DFT results

We ran DFT-PBEsol on cuprous chromite (CuCrO2) (space group No. 63) (-1.5% uniaxial strain along [100]) and found that its highest zone-centre vibration of the computed cell is 718.7 cm⁻¹, its largest spin moment on one atom is 2.381 μB, its energy relative to the unstrained cell is 1.558 meV/atom and its uniaxial stress, positive in tension is -3.196 GPa. In experiments on unstrained CuCrO2 (R-3m), the ordered moment is 2.8 μB (single crystal, for Cr, 5 K, neutron diffraction).
When aluminium oxide (Al2O3) (space group No. 160) (-1.5% biaxial strain in the (0001) plane) is calculated with DFT-PBEsol (remark: without LO-TO splitting), the top optical phonon is 912 cm⁻¹. Experimentally, unstrained Al2O3 (corundum, R-3c) has a highest zone-centre phonon of 751 cm⁻¹ (ceramic, Raman backscattering).
When BiPb2Sr (space group No. 123) (+1.6% biaxial strain in the (110) plane) is calculated with DFT-PBEsol (remark: doubtful), the density of states within about 0.2 eV of the Fermi level is 0.565 states/eV per atom.
We ran PET-OMat-S (machine-learned potential) on AgGa2Y3 (space group No. 123) and found that its energy of formation is -0.5 eV per atom.
We ran PET-OMat-S (machine-learned potential) on AlCo2Ge5Ni4 (space group No. 139) and found that its energy of formation is -0.1 eV per atom.
When Ti2ZnN (space group P63/mmc) is calculated with PBEsol+DMFT, the largest lasting moment of a d shell in the paramagnet is 0.104 μB, the largest instantaneous moment of a d shell is 1.574 μB and the mass enhancement of the quasiparticles is 1.178.
When CuNi2Pb (space group No. 139) is calculated with DFT-HSE06, the computed band gap is 0.0 eV.
When Mg4ZnS5 (space group R3m) is calculated with SevenNet-l3i5+D3(BJ) (machine-learned potential), the lowest optical phonon at the zone centre (negative if imaginary) is 44.55 cm⁻¹.
When ordered K0.5Na0.5Se3At (space group No. 146) is calculated with AK13, the computed band gap is 1.5 eV.
When HfNbO7Si2 (space group No. 5) is calculated with rSCAN (remark: doubtful: it includes the strain energy of another functional's geometry), the energy of formation is -2.9 eV per atom.
When B2NbW2 (space group No. 127) is calculated with SevenNet-0 (machine-learned potential), the lowest optical phonon at the zone centre (negative if imaginary) is 77.79 cm⁻¹.
We ran DFT-PBEsol on Ag3CdPt6 (space group No. 6) and found that its density of states within about 0.2 eV of the Fermi level is 0.632 states/eV per atom.
We ran DFT-r2SCAN on α-tantalum hemicarbide (space group No. 164) (+1.6% biaxial strain in the (11-20) plane, other dimensions held) and found that its lowest optical phonon at the zone centre (negative if imaginary) is 112.2 cm⁻¹.
We ran HSE06+D3 on BiSCl (space group P3m1) (on the lattice of BiSBr) and found that its computed smallest direct gap is 2.569 eV. Experiment gives unstrained BiSCl (Pnma) a band gap of 1.89 eV (experimental value quoted from Springer Materials).
We ran rSCAN on AlBNP (space group No. 25) (-2.4% uniaxial strain along [001]) and found that its density of states within about 0.2 eV of the Fermi level is 0.146 states/eV per atom.
When thallous sulfide (Tl2S) (space group No. 164) is calculated with DFT-HSE06, the computed smallest direct gap is 0.858 eV. As measured, Tl2S (R-3) has a band gap of 1.2 eV.
We ran DFT-r2SCAN on AlCuNi4P (space group No. 123) (on the lattice of PdNi4AlP) and found that its resistivity at 300 K is 9 μΩ cm.
When chalcopyrite copper indium telluride is calculated with DFT-HSE06, the computed smallest direct gap is 0.976 eV. Measurements on it find a band gap of 0.95 eV (chalcopyrite, 298 K).
We ran DFT (LDA) on AlCdO4Sc (space group No. 160) and found that its computed band gap is 2.3 eV.
We ran rMGGAC on Cl6Cs2LiTl (space group No. 225) and found that its computed band gap is 2.7 eV.
When HfV2S4Se2 (space group P-3m1) is calculated with r2SCAN+rVV10, the volume is 20 Å³ per atom.
We ran MACE-MPA-0 (machine-learned potential) on Ga3AlAs4 (space group Amm2) and found that its energy of formation is -0.4 eV per atom.
We ran MACE-MPA-0 (machine-learned potential) on CdPb4Se2Te3 (space group No. 160) and found that its elastic constant C44 is 18.46 GPa, its Poisson's ratio (Hill average) is 0.348, its longitudinal speed of sound in a polycrystal is 2.766 km/s, its transverse speed of sound in a polycrystal is 1.334 km/s and its elastic Debye temperature is 140.8 K.
When ordered Ga0.5Al0.5P (space group No. 10) is calculated with DFT-r2SCAN (remark: without LO-TO splitting), the top optical phonon is 471 cm⁻¹.